HSE06@PBE gives ordered Cd0.25Zn0.75Se [P3m1] a computed smallest direct gap of 1.831 eV. Experiment gives Cd0.25Zn0.75Se (alloy, F-43m) a band gap of 2.46 eV (film, 15 K, photoluminescence).
GW (G0W0 from PBE) gives LaScAl2O6 [Imm2] a computed smallest direct gap of 6.034 eV.